- InGaO₃ (space group R3c, #161): DFT (PBEsol) shear modulus (Hill average) 75.47 GPa, Young's modulus (Hill average) 198.1 GPa, elastic constant C11 325.0 GPa, elastic constant C12 158.7 GPa, elastic constant C13 104.3 GPa, elastic constant C33 236.6 GPa
- Ca4InAuN2 (space group Amm2): PET-OMAD-S (machine-learned potential) shear modulus (Hill average) 25.97 GPa, Young's modulus (Hill average) 67.03 GPa, highest zone-centre vibration of the computed cell 458.1 cm⁻¹, energy of mixing from Ca2AuN and Ca2InN in the P21/m structure 19.47 meV/atom, Poisson's ratio (Hill average) 0.290, longitudinal speed of sound in a polycrystal 4.144 km/s
- In₂VPO₈ (space group Amm2, #38): DFT (PBEsol) shear modulus (Hill average) 45.67 GPa, Young's modulus (Hill average) 115.9 GPa, highest zone-centre vibration of the computed cell 1076 cm⁻¹, energy of mixing from InVO4 and InPO4 in the Cmcm structure 15.06 meV/atom, Poisson's ratio (Hill average) 0.269, longitudinal speed of sound in a polycrystal 5.529 km/s
- ordered Ta₀.₅Nb₁.₅CN (space group Pm, #6): SevenNet-0 (machine-learned potential) shear modulus (Hill average) 134.4 GPa, Young's modulus (Hill average) 348.6 GPa, Poisson's ratio (Hill average) 0.297
- w-indium nitride: DFT (PBE) (remark: doubtful) shear modulus (Hill average) 50.90 GPa, Young's modulus (Hill average) 134.0 GPa, elastic constant C11 196.3 GPa, elastic constant C12 95.57 GPa, elastic constant C13 76.55 GPa, elastic constant C33 206.0 GPa; vs measured: C12 104 GPa (wurtzite, 300 K); InN (P63mc): C11 225 GPa (film, grazing-incidence inelastic x-ray scattering), C13 108 GPa (film, grazing-incidence inelastic x-ray scattering), C33 265 GPa (film, grazing-incidence inelastic x-ray scattering)
- Cd₂MgSeTe₂ (space group P3m1, #156): PET-OMAD-S (machine-learned potential) shear modulus (Hill average) 13.13 GPa, Young's modulus (Hill average) 35.59 GPa, elastic constant C11 62.92 GPa, elastic constant C12 32.07 GPa, elastic constant C13 28.46 GPa, elastic constant C33 66.14 GPa
- MgSnAs₂ (space group R3m, #160): SevenNet-l3i5 (machine-learned potential) shear modulus (Hill average) 13.38 GPa, Young's modulus (Hill average) 36.36 GPa, elastic constant C11 66.38 GPa, elastic constant C12 38.41 GPa, elastic constant C13 28.04 GPa, elastic constant C33 64.29 GPa
- Sn6SiGeO16 (space group Immm): MACE-MPA-0 (machine-learned potential) shear modulus (Hill average) 98.44 GPa, Young's modulus (Hill average) 251.2 GPa, highest zone-centre vibration of the computed cell 741.8 cm⁻¹, energy of mixing from Sn3GeO8 and Sn3SiO8 in the Cmmm structure 2.269 meV/atom
- ordered Sn₀.₅Ge₀.₅S₀.₅Te₀.₅ (space group R3m, #160): PET-MAD-S 1.6 (machine-learned potential) (remark: doubtful: it relaxed to a cell whose proportions differ from the given one's by over 8%) shear modulus (Hill average) 16.82 GPa, Young's modulus (Hill average) 41.51 GPa, elastic constant C11 69.84 GPa, elastic constant C12 19.07 GPa, elastic constant C13 21.00 GPa, elastic constant C33 20.70 GPa
- IrPd (space group P4/mmm, #123): PET-OMat-S (machine-learned potential) shear modulus (Hill average) 117.0 GPa, Young's modulus (Hill average) 303.6 GPa, energy of mixing from Pd and Ir in the Fm-3m structure 170.9 meV/atom, Poisson's ratio (Hill average) 0.297, longitudinal speed of sound in a polycrystal 4.916 km/s, transverse speed of sound in a polycrystal 2.640 km/s
- NiCu₄Al₅ (space group Cm, #8): MACE-MPA-0 (machine-learned potential) shear modulus (Hill average) 66.61 GPa, Young's modulus (Hill average) 168.8 GPa, Poisson's ratio (Hill average) 0.267, longitudinal speed of sound in a polycrystal 6.228 km/s, transverse speed of sound in a polycrystal 3.510 km/s, elastic Debye temperature 485.2 K
- hexagonal tungsten trioxide (space group P6/mmm, #191): DFT (r2SCAN) shear modulus (Hill average) 122.9 GPa, Young's modulus (Hill average) 304.4 GPa, elastic constant C11 406.1 GPa, elastic constant C12 96.14 GPa, elastic constant C13 35.64 GPa, elastic constant C33 613.7 GPa